DFT results

Formula & Space group & System & Method & Result & expt. \\
\hline
MoNb$_3$As$_6$ & Cm, monoclinic & under 3 GPa pressure & PBEsol & electronic DOS in a window of about ±0.2 eV centered on the Fermi energy 0.335 states/eV per atom & - \\
Rh$_2$Ta & I4$_1$/amd, tetragonal & - & PBEsol & electronic DOS in a window of about ±0.4 eV centered on the Fermi energy 0.577 states/eV per atom; total-energy difference E − E_Pnma -22.20 meV/atom & - \\
ordered Zr$_{0.5}$Ti$_{0.5}$PtSi & R3m, rhombohedral & - & HSE06 & elastic constant C$_{33}$ 298.8 GPa; elastic constant C$_{44}$ 69.08 GPa; Poisson's ratio ν$_H$ in the Hill approximation 0.310; aggregate compressional wave velocity V$_P$ 5.540 km/s; aggregate shear-wave velocity V$_S$ 2.905 km/s; Θ$_D$ (elastic) 371.0 K & - \\
Al$_2$Mo$_2$La$_2$C & C2/m, monoclinic & - & PBEsol & enthalpy of formation -0.20 eV per atom & - \\
Hg$_2$ZnSSe$_2$ & P3m1, trigonal & under 6 GPa pressure & LDA & electronic DOS in a window of about ±0.2 eV centered on the Fermi energy 0.393 states/eV per atom & - \\
gamma-nitrogen (N) & - & - & HSE06+D3(BJ) & calculated electronic band gap 8.90 eV & N2 (Pa-3): optical gap 8.5 eV (film, 6 K, VUV absorption) \\
AgNa2Cl3 & P-3m1 & on the lattice of KNa2Cl3 & PBEsol0 & calculated electronic band gap 4.74 eV & - \\
HgAg$_2$GeS$_4$ & I$\bar{4}$2m, tetragonal & - & r2SCAN & effective mass of electrons 0.11 m_e & - \\